Calculated properties

MgZn3O4 (space group P3m1), +0.8% biaxial strain in the (0001) plane | PBEsol | theoretical minimum direct energy gap 1.110 eV; vs experiment: Mg0.25Zn0.75O (alloy, wurtzite, P63mc): band gap = 3.8 eV (film, 300 K, optical absorption)
Sc2CS (space group P3m1) | PBEsol (remark: doubtful) | theoretical minimum direct energy gap 1.274 eV
HfSnO4 (space group P-4m2), same cell size and shape as HfTiO4 | PW91 | theoretical minimum direct energy gap 2.216 eV
RbCuTe (space group P4/nmm) | HSE06 | theoretical minimum direct energy gap 1.177 eV
Hg2Zn2S3Se (space group P3m1) | HSE06+D3(BJ) | theoretical minimum direct energy gap 0.795 eV
Sn3S5Se, two-dimensional (2D) nanosheet | SCAN | theoretical minimum direct energy gap 1.409 eV
zinc-blende SiGe | HSEsol | theoretical minimum direct energy gap 2.212 eV
InGa3S4 (space group P3m1) | HSEsol | theoretical minimum direct energy gap 2.041 eV
SnS2, two-dimensional (2D) nanosheet, uniaxial strain εxx = -1.6%, x ∥ shortest lattice vector | WC | theoretical minimum direct energy gap 1.801 eV
InAl2As3 (space group C222) | LDA | theoretical minimum direct energy gap 0.961 eV
Ge3HfO8 (space group Immm), uniaxial strain ε = +1.5% along [010] | PBEsol (remark: doubtful) | theoretical minimum direct energy gap 1.530 eV
CdZnSe2 (space group P3m1) | PBE0 | theoretical minimum direct energy gap 2.189 eV; vs experiment: CdZnSe2 (alloy, F-43m): band gap = 2.1 eV (experimental value quoted from Adachi's 2009 compilation)
rock-salt CsCl (space group Fm-3m) | LDA | theoretical minimum direct energy gap 4.644 eV; vs experiment: CsCl (Pm-3m): band gap = 8.2 eV
HfZr3O8 (space group Pm), -2.4% biaxial strain in the (001) plane | PBEsol | theoretical minimum direct energy gap 4.348 eV
BaAg2SnS4 (space group I222), +1% equibiaxial strain in (001) | r²SCAN | theoretical minimum direct energy gap 1.349 eV
NaBiSSe (space group I4_1md), -0.5% equibiaxial strain in (110) | TPSS | theoretical minimum direct energy gap 0.964 eV